Calculated properties

crystal & space group & system & theory & computed band gap E$_g$ [eV] & observed \\
\hline
Mg3SeTe2 & P63mc & - & HSE06@PBE & 2.64 & - \\
Ge3 Si2 & No. 8 & - & LDA & 0.38 & Si0.4Ge0.6 (alloy, amorphous): optical gap 1.41 eV (film, hydrogenated alloy) \\
Se3 Te1 W2 & No. 12 & two-dimensional crystal, 2 layers & r²SCAN+D3(BJ) & 1.35 & - \\
indium monotelluride (InTe) & No. 12 & (110) face, 12.4 Å film & WC & 0.20 & bulk InTe (I4/mcm): band gap 0.22 eV (polycrystal, optical absorption) \\
Cs1 Y1 & - & (10-10) thin film, about 8 Å thick & PBEsol & 0.00 & - \\
Be2BrCl3 & Cm & - & LDA & 5.73 & - \\
gallium phosphide (GaP) & - & (11-20) thin film, about 8 Å thick, with Sb for the outermost P & HSE06@PBE & 1.83 & - \\
Ti1 W4 & No. 69 & (010) face, 4.5 Å film & PBEsol & 0.00 & - \\
As3 In5 Sb2 & No. 160 & - & PBEsol & 0.00 & InAs0.6Sb0.4 (random alloy without CuPt ordering, F-43m): band gap 0.12 eV (film, 13 K, photoluminescence) \\
rutile HfO2 & P42/mnm & - & LDA & 3.76 & HfO2 (phase not stated): band gap 6.0 eV (gate oxide) \\
Ag1 Li2 P1 & No. 194 & - & PBEsol & 0.00 & - \\
24H-cadmium iodide & - & - & PBE0@PBE & 3.90 & CdI2 (phase not stated): band gap 3.5 eV \\
c-silicon & - & (001) face, 4.1 Å film, hydrogen-capped & PBEsol & 2.07 & bulk Si (adamantine, Fd-3m): band gap 1.12 eV (300 K) \\
Ga1 In1 P2 & No. 31 & (100) face, 6.0 Å film & PBEsol & 0.61 & bulk Ga1 In1 P2 (phase not stated): band gap 1.8 eV \\
Te2 V1 Zr6 & No. 189 & - & LDA & 0.00 & - \\
Al1 As2 Ga2 P1 & No. 119 & - & HSE06@PBE & 2.10 & - \\